Calculated properties

Crystal & Space group & System & Theory & Volume [Å³ per atom] & measured \\
\hline
orthorhombic ordered Si$_{0.125}$Ge$_{0.875}$ & No. 38 & - & Tersoff (force field) & 22.3 & - \\
InAl5P2As4 & Pmm2 & -1.2% biaxial strain in the (010) plane & GGA-PBEsol & 22.5 & - \\
orthorhombic Al$_{6}$PAs$_{3}$Sb$_{2}$ & No. 25 & -1.2% uniaxial strain along [010] & LDA & 23.9 & - \\
hexagonal Mo$_{3}$CrN$_{4}$ & No. 187 & -1.6% biaxial strain in the (0001) plane & r2SCAN+SOC & 9.3 & - \\
BaPbTiSnO6 & Aem2 & - & SevenNet-l3i5 (machine-learned potential) & 15.5 & - \\
cubic Cs$_{2}$AgSbBr$_{6}$ & - & - & LDA & 32.6 & - \\
KLaSn2O6 & P4/mmm & at 5 GPa & CHGNet 0.3.0 (machine-learned potential) & 13.5 & - \\
cubic PbZrO3 & Pm-3m & - & MACE-MPA-0 (machine-learned potential) & 14.9 & PbZrO3 (Pbam): volume = 14.27 Å³/atom (100 K, diffraction) \\
Sr4CuCoN4 & C2/m & +1% biaxial strain in the (001) plane & RPBE & 19.4 & - \\
tetragonal PbTi$_{2}$SnO$_{6}$ & No. 123 & at 4.5 GPa & GGA-PBE & 12.1 & - \\
monoclinic NbMoGe$_{2}$Si$_{2}$ & No. 6 & -0.75% biaxial strain in the (001) plane & GGA-PBE & 15.6 & - \\
hexagonal BaHgPbSe$_{3}$ & No. 174 & at 4 GPa & PET-OMat-S (machine-learned potential) & 30.8 & - \\